- tetragonal Li3MgTl4 in P-4m2: PBEsol calculated bandgap energy 0.00 eV
- tetragonal GeSe2 in I-42d, at 8 GPa: HSE06 calculated bandgap energy 1.43 eV [expt.: GeSe2 (P21/c) at ambient pressure: band gap = 2.74 eV (at an unstated temperature)]
- cubic WMg6 in Fm-3m: r2SCAN calculated bandgap energy 0.00 eV
- triclinic C24H56BiI9N4 in P-1, +1.5% [010] uniaxial strain: HSE06 calculated bandgap energy 2.90 eV [expt.: unstrained C24H56BiI9N4 (P-1): optical gap = 1.58 eV (absorption onset)]
- rhombohedral SnGeSeTe in R-3m, 25% unlike-species pairs, R-3m ordering: r2SCAN (remark: doubtful: the gap is so narrow that the bands may be crossed or inverted) calculated bandgap energy 0.03 eV
- monoclinic Hf2Nb2B3 in C2/m: PBEsol calculated bandgap energy 0.00 eV
- orthorhombic V2Se5 in Pmmn: HSE06+D3(BJ) calculated bandgap energy 0.87 eV
- orthorhombic Mn3FeCo4 in Pmmm: PBEsol calculated bandgap energy 0.00 eV
- monoclinic Na6AsPS8 in Pm: PBE0 calculated bandgap energy 4.18 eV
- rhombohedral MnPd2Al4 in R-3m: HISS calculated bandgap energy 0.00 eV
- monoclinic C7H5P in Pc, +1% [010] uniaxial strain, lateral dimensions fixed: r2SCAN0 (remark: doubtful: the cell may not be fully relaxed) calculated bandgap energy 4.62 eV
- orthorhombic MgCdS2 in Pmc21: DD-RSH-CAM calculated bandgap energy 3.87 eV
- trigonal Ba2I3Br in P-3m1: SCAN0 calculated bandgap energy 4.66 eV
- monoclinic CaGe4O9 in C2, (010) in-plane biaxial strain of +1%, no out-of-plane cell relaxation: HSE06 calculated bandgap energy 4.98 eV
- trigonal Cr4Zn2CO in P-3m1: HSE06 (remark: not the ground state; doubtful) calculated bandgap energy 0.00 eV
- orthorhombic Cd4SnSe2Te3 in Imm2, lattice fixed to that of Pb4SnSe2Te3: r2SCAN calculated bandgap energy 0.00 eV
- rhombohedral TiSn3S8 in R-3m, +2% (11-20) biaxial strain: PBEsol0 calculated bandgap energy 1.92 eV
- monoclinic In4N3P in Cm, +0.8% (001) biaxial strain: PBEsol calculated bandgap energy 0.00 eV
- tetragonal CaPt2Au4 in I4/mmm: WC calculated bandgap energy 0.00 eV
- trigonal PbHg2SeTe2 in P3m1, at 2 GPa: TPSSh calculated bandgap energy 0.00 eV
- monoclinic Pb2SbTe2Se in Pm: HSE06 calculated bandgap energy 0.00 eV
- orthorhombic TiNbSb in Pnma: MS0 calculated bandgap energy 0.00 eV
- orthorhombic Pb2GeMgTe4 in Cmmm: HSE06 calculated bandgap energy 0.25 eV
- hexagonal InBi in P-6m2, -1% [0001] uniaxial strain: HSE06 calculated bandgap energy 0.00 eV
- monoclinic SnCd7Se4Te4 in Pm, lattice fixed to that of SnGe7Se4Te4: r2SCAN+rVV10 calculated bandgap energy 0.00 eV
- tetragonal CdZnGe2As4 in I-4, +1.6% [001] uniaxial strain: PBEsol calculated bandgap energy 0.00 eV
- tetragonal Li2TiF6 in P42/mnm, at 3 GPa: M08-HX calculated bandgap energy 10.82 eV
- rhombohedral Pb2Cd3S3Se2 in R3m: HSE06 calculated bandgap energy 1.68 eV
- orthorhombic Ga5Al3P8 in Amm2, -3% [001] uniaxial strain: LDA calculated bandgap energy 1.19 eV
- tetragonal MgAg2SnSe4 in I-42m, +0.75% (110) biaxial strain: HSE06 calculated bandgap energy 1.05 eV
- triclinic C6H18N8O6S2 in P-1: HSE06+D3 calculated bandgap energy 4.34 eV
- OI-HfO2, +1% [100] uniaxial strain: r2SCAN calculated bandgap energy 4.80 eV [expt.: unstrained HfO2 (phase not stated): band gap = 6.07 eV]